hybrid DFT (HSE06) run on C2Rb2 (P-62m, no. 189) finished: calculated bandgap = 4.65 eV
hybrid DFT (HSE06) run on AsCaHMn (R-3m, no. 166) finished: calculated bandgap = 1.06 eV
hybrid DFT (HSE06) run on KNa2O4P (Pmn2_1, no. 31) finished: calculated bandgap = 6.10 eV
hybrid DFT (HSE06) run on ZnCl2 (I-42d) finished: calculated bandgap = 5.59 eV
hybrid DFT (HSE06) run on NaBr2Cl (P4/mmm) finished: calculated bandgap = 2.30 eV
DFT (r2SCAN) run on Ba8S16SiTi3 (Pm, no. 6) finished: calculated bandgap = 2.55 eV
hybrid DFT (HSE06) run on Na2BaZrS4 (I-42d) finished: calculated bandgap = 3.64 eV
GW (G0W0@r2SCAN) run on epsilon-VO(PO4) (Cc) finished: calculated bandgap = 3.74 eV
DFT (r2SCAN) run on P2Rh2Tb (P4/nmm, no. 129) (remark: 4f levels left out) finished: calculated bandgap = 0.00 eV
DFT (r2SCAN) run on Ag2Mo3O12Se (P2_1/c, no. 14) finished: calculated bandgap = 1.73 eV
G0W0 with spin-orbit coupling run on anti-K2NiF4-type Ba4OSb2 finished: calculated bandgap = 1.33 eV
DFT (r2SCAN) run on α-Cs2MoO4 (Pnma, no. 62) finished: calculated bandgap = 5.09 eV
hybrid DFT (HSE06) run on chalcopyrite-type LiN2P finished: calculated bandgap = 5.13 eV
hybrid DFT (HSE06) run on RbTlSe (P4/nmm) finished: calculated bandgap = 1.38 eV
rev-vdW-DF2 run on Hg3O2 (P-1, no. 2) finished: calculated bandgap = 0.83 eV
hybrid DFT (HSE06) run on demicheleite-(Cl) (BiClS) (Pnma, no. 62) finished: calculated bandgap = 2.59 eV [experiment: band gap = 1.9 eV (powder)]